Simulation summary

crystal & symmetry & case & theory & result & measured \\
\hline
tetragonal InPO$_4$ & I$\bar{4}$ & - & DD-r²SCANH & theoretical smallest direct gap 8.320 eV & - \\
AgGaSe2 & P-4m2 & on the lattice of AgAlSe2 & rMGGAC & theoretical smallest direct gap 1.024 eV & unstrained AgGaSe2 (I-42d): band gap 1.8 eV (powder, optical band gap) \\
monoclinic In$_3$Al$_3$P$_5$Bi & Cm & - & HSE06 & theoretical smallest direct gap 1.073 eV & - \\
Cd4HgS5 & R3m & at 8 GPa & GGA-PBEsol & theoretical smallest direct gap 0.663 eV & - \\
tetragonal RbGaTe$_2$ & I4/mcm & - & CAM-B3LYP & theoretical smallest direct gap 4.635 eV & - \\
monoclinic Ca$_2$Cd$_3$Se$_4$Te & Cm & +2.25% uniaxial strain along [100] & GGA-PBEsol & theoretical smallest direct gap 1.210 eV & - \\
CaAl2As2 & R-3m & - & optB88-vdW & theoretical smallest direct gap 1.019 eV & - \\
monoclinic TaGaSeCl$_4$ & C2 & - & LDA & theoretical smallest direct gap 1.446 eV & - \\
Ga2Al2BP5 & R3m & +1.5% biaxial strain in the (10-10) plane, other dimensions held & mBEEF & theoretical smallest direct gap 1.200 eV & - \\
pyrochlore Lu$_2$Ti$_2$O$_7$ & Fd$\bar{3}$m & +1% uniaxial strain along [001], other dimensions held & r²SCAN & theoretical smallest direct gap 3.098 eV & - \\
monoclinic Rb$_2$PdAsP & P2$_1$/m & +2.4% biaxial strain in the (001) plane, other dimensions held & LDA & theoretical smallest direct gap 0.899 eV & - \\
zinc-blende InP & F$\bar{4}$3m & +2% biaxial strain in the (110) plane, other dimensions held & LDA & theoretical smallest direct gap 0.212 eV & unstrained InP (F-43m): band gap 1.41 eV \\
hexagonal diamond Si & P63/mmc & +4.5% shear strain between [1-100] and [0001] & r²SCANh & theoretical smallest direct gap 1.750 eV; energy relative to the unstrained cell 6.984 meV/atom; shear stress 2.474 GPa & unstrained Si (Fd-3m): smallest direct gap 3.37 eV (298 K) \\
tetragonal SrMg$_2$H$_6$ & P4/mmm & at 8 GPa & HSE06 & theoretical smallest direct gap 3.692 eV & - \\
hexagonal NaBeSb & P$\bar{6}$m2 & - & HSE06 & theoretical smallest direct gap 1.913 eV & - \\
orthorhombic InAl$_3$P$_3$Sb & Pmm2 & +3% biaxial strain in the (001) plane & GGA-PBEsol & theoretical smallest direct gap 0.914 eV & - \\